Simulation summary

* Ga3AlO6 (R3, No. 146), +3.6% strain applied along the [11-20] axis: HSE06@PBE computed band gap 4.77 eV; vs experiment: Al0.5Ga1.5O3 (alloy, monoclinic beta, C2/m): band gap 5.15 eV (film, XPS energy loss onset)
* Cs2PbSnBr6 (P4/mmm), on the lattice of Cs2PbSnI6: HSE06@PBE computed band gap 2.32 eV
* Cr2AlNbSe6 (R3): rSCAN computed band gap 0.00 eV
* BiGaSe2Te (R3m, No. 160): PBE+D3(BJ) computed band gap 0.00 eV
* BaCaHf2O6 (P4/mmm, No. 123), keeping the SrCaHf2O6 lattice: PBE0@PBE computed band gap 6.21 eV
* GeTi3O8 (Immm, No. 71): DFT-PBEsol computed band gap 1.38 eV
* Ca2Cl3Br (P3m1, No. 156): PBE+D4 computed band gap 4.98 eV
* AgHF2 (R-3m), at 4 GPa: GW (G0W0 from PBE) computed band gap 3.56 eV
* CdBeSSe (Pmm2, No. 25): GW (G0W0 from PBE) computed band gap 2.56 eV
* La2Ru6SiGe3 (P-6m2, No. 187): DFT-PBE computed band gap 0.00 eV
* CuAu-I-type Ga2SbAs: hybrid DFT (HSE06) computed band gap 0.39 eV; vs experiment: GaAs0.5Sb0.5 (alloy, F-43m): band gap 0.81 eV
* Ga5AlN6 (Cm), -2.4% biaxial strain in the (001) plane: HSE06@PBE computed band gap 3.73 eV